DFT results

Sc3AsSeS [Imm2] was studied in DFT-r2SCAN, where its enthalpy of formation equals -1.89 eV/atom.

Within DFT-HSE06, A15 Zr3Sn [Pm-3n] is found to have an enthalpy of formation of -0.38 eV/atom.

Ti4CuAl intermetallic [P4/mmm] was studied in DFT (LDA) (remark: doubtful: it includes the strain energy of another functional's geometry), where its enthalpy of formation equals -0.17 eV/atom.

CsCl-type LaSb was studied in rSCAN (remark: doubtful: it includes the strain energy of another functional's geometry), where its enthalpy of formation equals -1.19 eV/atom. As measured, LaSb (Fm-3m) has a formation enthalpy of -261.1 kJ/mol (300 K, direct-reaction isoperibol calorimetry).

Rh2GeAs [Pmc21] was studied in TM (remark: doubtful: it includes the strain energy of another functional's geometry), where its enthalpy of formation equals -0.62 eV/atom.

Within DFT-r2SCAN, chromium ruthenium zinc nitride (CrRu2ZnN) [P4/mmm] is found to have an enthalpy of formation of -0.10 eV/atom.

Mo6RhPd intermetallic [Pm-3] was studied in OFR2, where its enthalpy of formation equals 0.05 eV/atom.

Ta5VRhNi intermetallic [P1] (P1-ordered, unlike-pair fraction 58%) was studied in DFT-HSE06 (remark: doubtful: it includes the strain energy of another functional's geometry), where its enthalpy of formation equals -0.21 eV/atom.